DFT results

Crystal  Symmetry  Theory  Volume [Å³ per atom]  lab value
Fr2AgInBr6  Fm-3m  r2SCAN+rVV10  33.3  -
Hf2Al  P6_3/mmc  r²SCAN  19.7  -
Tl2CuMnS4  Fddd  r²SCAN  24.3  -
Ba2PdAg3  Fmmm  r²SCAN  28.7  -
BaEu2CoO5  Immm  r2SCAN+U  14.3  -
YSc2P3  Immm  r²SCAN  20.2  -
Pb3Cu2I8  C2/m  r2SCAN+rVV10  38.2  -
GaPo  P-6m2  r2SCAN+rVV10  32.6  -
TiCoPt  Cmcm  r²SCAN  13.8  -
Pt2MnGa  P4/mmm  r²SCAN  14.7  -
SrAuSb  P63/mmc  r2SCAN+rVV10  27.7  volume = 27.40 Å³/atom (diffraction)
IrBiSb  P21/c  r²SCAN  24.1  -
FrBiMnCl6  P312  r2SCAN+U+rVV10  35.2  -
NbI2Br2  Immm  r2SCAN+rVV10  32.6  -
C11H13BrN2O2  P21  r2SCAN+rVV10  9.7  -
K3Na2AuP2  P6_3/mmc  r2SCAN+rVV10  28.3  -
Mg6PtAu5  Immm  r²SCAN  17.1  -
Y4GaSiN  Cmcm  r²SCAN  23.0  -
Th2NiB10  Pbam  r²SCAN  10.2  volume = 10.15 Å³/atom (diffraction)
C10H16Br2N2Ni  P-1  r2SCAN+rVV10  10.1  -
PbInCrF6  P-31c  r2SCAN+U  16.4  -
K2FeAlB2P4O16(OH)2  P1  r2SCAN+U  11.2  -
GeSe2F5  C2/m  r2SCAN+rVV10  15.9  -
CsTlGe2F6  C2/c  r²SCAN  21.2  -
Mo2AlSi3  P4mm  r²SCAN  13.8  -
Ba3Zn9Ga2  Immm  r²SCAN  23.6  -
Rb2BaGeBr6  P2_1/c  r2SCAN+rVV10  36.5  -
Ba2HfTiN4  P4mm  r²SCAN  16.9  -
CaAg2Al5  Immm  r²SCAN  19.1  -
C8H4F3NO3  Pnma  r2SCAN+rVV10  10.4  -
Sr5Mg2Sb5F  Cmcm  r2SCAN+rVV10  30.1  -
NiCuAuIn  F-43m  r²SCAN  14.8  -